trigonal CoNi9Pt2 [P-3m1], +1% biaxial strain in the (0001) plane; HSE06 hybrid DFT; magnetization M 0.91 μB per atom
Pu2O2Se [P-3m1]; r2SCAN meta-GGA; magnetization M 2.00 μB per atom
tetragonal Co2MnTa [P4/mmm], spins 120° spiral; BLYP; magnetization M 0.00 μB per atom
orthorhombic Pd7Rh2 [Fmmm]; AM05 (remark: doubtful); magnetization M 0.31 μB per atom
tetragonal FeNiPt2 [P4/mmm]; HSE06 hybrid DFT; magnetization M 1.41 μB per atom
monoclinic CoFeNiPt [P2/m], +2% biaxial strain in the (100) plane; WC; magnetization M 1.37 μB per atom; vs experiment: unstrained CoFeNiPt (alloy, Fm-3m): saturation moment per atom = 1.452 μB (50 K, isothermal magnetization)
rhombohedral S2Se2TaV [R3m], on the lattice of TaMoS2Se2; r²SCAN+D3(BJ); magnetization M 0.17 μB per atom
tetragonal Ba2CoF6 [I4/mmm]; DFT (PBEsol); magnetization M 0.33 μB per atom
Mn3Si [Fm-3m], +0.5% biaxial strain in the (001) plane; r2SCAN meta-GGA; magnetization M 1.77 μB per atom
cubic Fe2MnPd [Fm-3m], at 10 GPa; MS-PBEl (remark: doubtful: the cell isn't fully relaxed); magnetization M 2.29 μB per atom
trigonal Al3Co4Nb2 [P-3m1]; DFT (PBEsol); magnetization M 0.34 μB per atom
CsCl-type CoFe; r²SCAN+rVV10; magnetization M 2.40 μB per atom; vs experiment: saturation moment per atom = 2.4 μB (nearly complete atomic order)
triclinic O15V8 [P-1], +0.75% uniaxial strain along [010]; HSE06 hybrid DFT; magnetization M 0.43 μB per atom
tetragonal Eu4MgSr [P4/mmm]; HISS; magnetization M 5.06 μB per atom
orthorhombic As2Co5Sn [Immm]; r²SCAN+rVV10; magnetization M 0.62 μB per atom
orthorhombic Co2Ni3 [Immm], on the lattice of Rh2Ni3; DFT (PBEsol) (remark: doubtful); magnetization M 1.10 μB per atom
cubic Cl6Cs2NaSm [Fm-3m], at 2 GPa; DFT (PBEsol); magnetization M 0.50 μB per atom
tetragonal CuFeO3Pb2S [P4/nmm]; HSE06 hybrid DFT; magnetization M 0.62 μB per atom
tetragonal Cu3MoTi4 [P4/mmm], -2.4% uniaxial strain along [100]; DFT-LDA; magnetization M 0.18 μB per atom
orthorhombic As2FeV [Pmc21]; r2SCAN meta-GGA; magnetization M 0.75 μB per atom
trigonal Al2Bi3O9Ru [P-3m1]; HSE03; magnetization M 0.07 μB per atom
trigonal Cs2F6Mo [P-3m1]; WC+SOC; magnetization M 0.22 μB per atom
CuV2O6 [P-1]; r2SCAN meta-GGA; magnetization M 0.11 μB per atom
CoNi3Cu2 [P3m1]; DFT (PBEsol); magnetization M 0.53 μB per atom
Zr2TaMn3 [P4/mmm], +1.6% uniaxial strain along [001], other dimensions held; DFT (PBEsol) (remark: doubtful); magnetization M 0.00 μB per atom
tetragonal GdNSc2Zn [P4/mmm]; LDA (VWN); magnetization M 1.48 μB per atom
hcp Ni [P63/mmc], -2% biaxial strain in the (10-10) plane; r2SCAN meta-GGA; magnetization M 0.72 μB per atom; vs experiment: unstrained Ni (Fm-3m): saturation moment per atom = 0.6 μB (bulk value)
monoclinic Au4V [C2/m], -2.4% biaxial strain in the (001) plane; v2-sregTM; magnetization M 0.00 μB per atom; vs experiment: unstrained Au4V (I4/m): saturation moment per atom = 0.2 μB (0 K, approximate value, ordered alloy)
rhombohedral AuCo8Hf3 [R3m]; DFT (PBEsol); magnetization M 0.46 μB per atom
rhombohedral PrRbSe2 [R-3m], +2.4% biaxial strain in the (10-10) plane; DFT (PBEsol); magnetization M 0.50 μB per atom
monoclinic Co2Ni3Pt5 [C2/m], +1.6% biaxial strain in the (001) plane, other dimensions held; r²SCAN-L; magnetization M 0.81 μB per atom
tetragonal NiPt3 [P4/mmm]; PBEsol+SOC (remark: not the ground state); magnetization M 0.27 μB per atom